1. orthorhombic PbO (Aem2): r2SCAN+rVV10 volume 19 A^3/atom; vs lab value: PbO (P4/nmm): volume = 19.88 Å³/atom (300 K, diffraction)
2. marcasite-type RuN<sub>2</sub>: r2SCAN volume 9 A^3/atom
3. Ta3Nb3Sn2 (P4mm): r2SCAN volume 19 A^3/atom
4. Li2SbAsO4F4 (P-1): r2SCAN+rVV10 volume 10 A^3/atom
5. MgNi7Sn4O16 (R-3m): HSE06 volume 11 A^3/atom
6. monoclinic NbSbO<sub>4</sub> (C2/c): r2SCAN volume 13 A^3/atom; vs lab value: NbSbO4 (Pna21): volume = 13.47 Å³/atom (diffraction)
7. trigonal Zn<sub>2</sub>Sb<sub>6</sub>Te<sub>4</sub>Se<sub>5</sub>S<sub>2</sub> (P-3m1): r2SCAN+rVV10 volume 28 A^3/atom
8. tetragonal LaNi<sub>3</sub>Ge<sub>3</sub> (P4/nmm): r2SCAN volume 16 A^3/atom
9. orthorhombic Ag<sub>2</sub>WO<sub>4</sub> (Pnnm): r2SCAN volume 14 A^3/atom
10. monoclinic Cs<sub>3</sub>Ta<sub>2</sub>As<sub>4</sub>O<sub>12</sub>Cl (P2<sub>1</sub>/m): r2SCAN volume 21 A^3/atom
11. orthorhombic AuSO<sub>4</sub> (Pbca): HSE06+D3 volume 15 A^3/atom; vs lab value: volume = 14.71 Å³/atom (diffraction)
12. chalcopyrite LiAlTe<sub>2</sub>: r2SCAN+rVV10 volume 30 A^3/atom
13. trigonal LiMgScTe<sub>3</sub> (P-31m): r2SCAN+rVV10 volume 26 A^3/atom
14. orthorhombic HfTiN (Cmmm): r2SCAN volume 14 A^3/atom
15. Ta2NiRh2Ir3 (P-4m2): r2SCAN volume 14 A^3/atom
16. trigonal AlSi<sub>10</sub>C<sub>12</sub>P (P3): r2SCAN volume 10 A^3/atom